Crystal & Symmetry & System & Method & V/N [Å³ per atom] & lab value \\
\hline
trigonal MgPbZnS$_{3}$ & P3m1, No. 156 & - & PET-MAD-S 1.6 (machine-learned potential) & 19.9 & - \\
trigonal Nd$_{2}$Se$_{3}$ (neodymium sesquiselenide) & P$\bar{3}$m1, No. 164 & - & SevenNet-0 (machine-learned potential) & 28.9 & - \\
trigonal TaSi$_{3}$C$_{2}$Ge$_{2}$ & P3m1, No. 156 & - & PBE & 15.1 & - \\
trigonal NbMoSSe$_{3}$ & P3m1, No. 156 & - & PBE+D3(BJ) & 19.7 & - \\
CdHgBr2I2 & P-4m2 & - & PBE+D3(BJ) & 36.6 & - \\
Co3Pt2Ni3 & Pm & +3% uniaxial strain along [010] & SevenNet-0 (machine-learned potential) & 12.5 & - \\
tetragonal ordered Hg$_{0.5}$Cd$_{0.5}$Te & P$\bar{4}$m2, No. 115 & - & PET-OMat-S (machine-learned potential) & 36.7 & - \\
cubic Sb (antimony) & Pm$\bar{3}$m, No. 221 & pressurized to 1 GPa & PBE & 29.3 & Sb (Pm-3m) at ambient pressure: volume 31.55 Å³/atom (diffraction) \\
geikielite (MgTiO3) & R-3 & - & LDA & 10.0 & volume 10.26 Å³/atom (diffraction) \\
cubic AgEuHfWO$_{6}$ & F$\bar{4}$3m, No. 216 & - & PBEsol & 12.7 & - \\
PbSrTiZrO6 & F-43m & - & PBEsol & 13.0 & - \\
rock-salt lanthanum bismuthide & - & - & PBEsol & 35.3 & - \\
low clinoenstatite magnesium metasilicate & - & - & PBE & 10.8 & volume 10.46 Å³/atom (diffraction) \\
trigonal Au$_{2}$In$_{6}$Sn & P$\bar{3}$m1, No. 164 & P3m1-type order, 33% pairs of dissimilar atoms & PET-MAD-S 1.6 (machine-learned potential) & 25.7 & - \\
orthorhombic AgGaTe$_{2}$ (silver gallium telluride) & Fdd2, No. 43 & - & PBEsol & 29.8 & AgGaTe2 (I-42d): volume 29.51 Å³/atom (diffraction) \\
W3Mo5N8 & P-3m1 & -1% biaxial strain in the (0001) plane & r2SCAN & 9.9 & - \\
CoCl2 & P-3m1 & - & rev-vdW-DF2 & 19.8 & CoCl2 (R-3m): volume 21.09 Å³/atom (diffraction) \\
BaZnVO4 & I4mm & at 10 GPa & LDA & 12.3 & - \\
monoclinic WSSe & Cm, No. 8 & +1.5% [010] uniaxial strain & PET-OMAD-S+D3(BJ) (machine-learned potential) & 17.9 & - \\
SnGeS2 & Cm & - & PBEsol & 21.3 & - \\
hexagonal NaAuTe & P6$_{3}$/mmc, No. 194 & +1% [0001] uniaxial strain & PBE & 28.0 & unstrained NaAuTe (P63/mmc): volume 25.54 Å³/atom (diffraction) \\
LiMgP & P4/nmm & - & PET-OMat-S (machine-learned potential) & 18.9 & - \\
rhombohedral NaSbTe$_{2}$ & R$\bar{3}$m, No. 166 & +1.2% [0001] uniaxial strain & LDA & 29.9 & - \\
hexagonal FeSb (iron monoantimonide) & P6$_{3}$/mmc, No. 194 & spin polarization neglected & BLYP & 18.2 & - \\
ferroelectric LN & R3c, No. 161 & pressurized to 6 GPa & r2SCAN & 10.3 & LiNbO3 (R3c) at ambient pressure: volume 10.62 Å³/atom (300 K, diffraction) \\
rhombohedral ordered AlP$_{0.5}$Sb$_{0.5}$ & R3m, No. 160 & - & PBE & 25.2 & - \\
orthorhombic CuGaSTe & I2$_{1}$2$_{1}$2$_{1}$, No. 24 & -1.6% biaxial strain parallel to (010) & PBE & 23.2 & - \\
Sn3SSeTe & I4mm & +2% biaxial strain in the (100) plane & CHGNet 0.3.0 (machine-learned potential) & 29.3 & - \\
tetragonal AgCd$_{2}$OH$_{3}$ & P4/mmm, No. 123 & - & PBEsol & 13.0 & - \\
monoclinic TaNb$_{3}$AsP$_{3}$ & Cm, No. 8 & +1% biaxial strain parallel to (001) & PBEsol & 16.1 & - \\
rhombohedral ordered In$_{0.5}$Ga$_{0.5}$N & R3m, No. 160 & - & PET-OMat-S (machine-learned potential) & 13.9 & - \\
trigonal Zn$_{4}$S$_{2}$SeTe & P3m1, No. 156 & P3m1-type order, 10% pairs of dissimilar atoms & Stillinger-Weber (force field) & 22.9 & - \\